{"compound": "VPd7", "space_group": "I4/mmm", "system": "+3% biaxial strain in the (110) plane", "method": "PET-MAD-S 1.6 (machine-learned potential)", "strain energy per atom [meV/atom]": 23.32, "avg. in-plane stress (+ = tension) [GPa]": 8.138}
{"compound": "cubic barium silicide", "system": "under 4.5 GPa", "expt.": "BaSi2 (P-3m1) at ambient pressure: volume 25.20 Å³/atom (diffraction)", "method": "PBEsol", "V/N [Å³/atom]": 23}
{"compound": "kawazulite (Bi2Te2Se)", "system": "+4.5% [11-20] uniaxial strain, lateral dimensions fixed", "expt.": "unstrained Bi2Te2Se (kawazulite, rhombohedral tetradymite-type, R-3m): band gap 0.28 eV (295 K, infrared transmission)", "method": "PBE0", "calculated lowest direct band-gap energy E_dir [eV]": 1.058}
{"compound": "ordered Sc0.125Al0.75Ga0.125N", "space_group": "P3m1", "system": "under uniaxial strain of +3.6% in the [0001] direction", "method": "HSE06", "E_onset (α = 10 μm⁻¹) [eV]": 4.945, "optical reflectance for 589 nm light [%]": 13.10, "real refractive index (589 nm)": 2.134, "extinction coefficient κ (λ = 589 nm)": 0.000, "real refractive index (193 nm)": 2.542, "extinction coefficient κ (λ = 193 nm)": 0.535}
{"compound": "Ga2CdGeAs4", "space_group": "I-42m", "method": "HSE06", "calculated lowest direct band-gap energy E_dir [eV]": 0.815}
{"compound": "ordered CrCo2Sn0.75Si0.25", "space_group": "R-3m", "method": "SevenNet-l3i5 (machine-learned potential)", "V/N [Å³/atom]": 13}
{"compound": "Al3Cu2PtSc3", "space_group": "P-62m", "method": "vdW-DF", "remark": "doubtful: it includes the strain energy of another functional's geometry", "formation energy per atom [eV/atom]": -0.7}
{"compound": "B19 PtMo", "system": "+3% biaxial strain parallel to (001)", "method": "MEAM (force field)", "strain energy per atom [meV/atom]": 39.93, "avg. in-plane stress (+ = tension) [GPa]": 14.33}